First-principles data

| Crystal | Symmetry | System | Functional | Remark | Result | expt. |
|---|---|---|---|---|---|---|
| ordered Sn0.2Ge0.7Si0.1 | Cm | neutral Li_i, cell size N_atoms = 30 | DFT (PBE) | - | displacement d_max of the most displaced host atom 0.109 angstrom | - |
| germanium nitride | P31c | C_N (site 4 of 4), on 1 of 16 sublattice sites | DFT (PBE) | doubtful: it includes the strain energy of another functional's geometry | energy of substitution 2.78 eV | - |
| hexagonal yttrium disilicide | - | neutral C_i, Y-rich environment, 24 atoms per supercell | PW91 | doubtful: it includes the strain energy of another functional's geometry | defect formation energy 1.70 eV | - |
| silicon carbide | P-6m2 | 2D sheet, 2L | HSE06@PBE | - | computed minimum vertical band gap 3.009 eV | bulk SiC (3C, F-43m): smallest direct gap = 6.0 eV (298 K) |
| LaYTa2O8 | C2 | neutral Cu interstitial, 24-atom cell | RPBE | - | computed widest DOS gap near the Fermi level EF 1.914 eV; computed HOMO-LUMO gap 0.072 eV | - |
| FeB-type NiY | - | - | DFT (PBEsol) | doubtful: it includes the strain energy of another functional's geometry | E_f -0.42 eV atom⁻¹ | - |
| ordered Ge0.25Si0.75O2 | Cmmm | - | HSE06@PBE | - | computed bandgap energy 5.55 eV | - |
| Hg3CuS4 | Pmm2 | Ga_Hg (site 2 of 2), 16.7% Ga doping | DFT (r2SCAN) | doubtful: the average over energy may be far from the value at the Fermi level itself, and can even change the other way | DOS near EF (about ±0.4 eV) 0.243 states/eV per atom | - |
| GeSb2SeTe3 | - | neutral V_Te (next to 3 Ge) in a sheet, cell size N_atoms = 28 | DFT-LDA | - | thickness excluding van der Waals radii 10.68 angstrom; mean radial shift ⟨Δr⟩ of the defect's first neighbours (negative if inward) 0.239 angstrom; displacement d_max of the most displaced host atom 0.244 angstrom | - |
| rock-salt YP | Fm-3m | - | DFT (PBE) | - | V/N 22.7 Å³ per atom | volume = 22.57 Å³/atom (diffraction) |
| LiBiO3 | R-3 | - | SevenNet-l3i5 (machine-learned potential) | - | E_f -1.19 eV atom⁻¹ | - |
| HfTiCN | R3m | neutral N_i, cell size N_atoms = 28 | optB88-vdW | - | DOS near EF (about ±0.4 eV) 0.275 states/eV per atom | - |